According to AM05, neutral antisite Cu on the Hf sublattice (Cu_Hf) in KCuHfS3 [Cmcm] (36-atom supercell) (remark: doubtful: the moment doesn't fit the electron count, so bands are partly filled on this k-mesh) has a theoretical widest gap near the Fermi level of 0.851 eV and a theoretical gap between filled and empty levels of 0.000 eV. In experiments on undoped KCuHfS3 (Cmcm), the band gap is 1.7 eV (powder, diffuse reflectance).
According to r²SCAN+SOC, Ca incorporated on the Mg sublattice (Ca_Mg) (site 1 of 2) in SrMg2Rh [R3m] (1/16 substitution) has a density of states within about 0.4 eV of the Fermi level of 0.480 states/eV per atom.
According to DFT (LDA), Al substituting for Pt in BaPt [P63/mmc] (25% Al) (remark: doubtful) has a net spin moment of the cell of 0.030 μB and a largest spin moment on one atom of 0.002 μB.
According to optPBE-vdW, a (100)-oriented surface of In3Ga2Sb5 [I-4m2] (6.7 Å slab) (remark: doubtful: the gap is so narrow that the bands may be crossed or inverted) has a theoretical smallest direct gap of 0.112 eV.
According to MACE-MPA-0 (machine-learned potential), MnFe2C [P21/c] has a bulk modulus of 144 GPa.
According to DFT (LDA), a (110) slab of YAuCuIn (thickness ~10 Å, Pt replacing the outermost Au atoms) has a work function of 3.6 eV.
At the r²SCAN+SOC level, Mg substituting for Al in Sc2InAlN4 [Cmmm] (1 in 6) shows a substitution energy of 1.4 eV.
At the r²SCAN+rVV10 level, a neutral O interstitial (O_i) in MgSc2MoO6 [R3] (40-atom supercell) shows a net spin moment of the cell of 6 μB and a largest spin moment on one atom of 1.151 μB.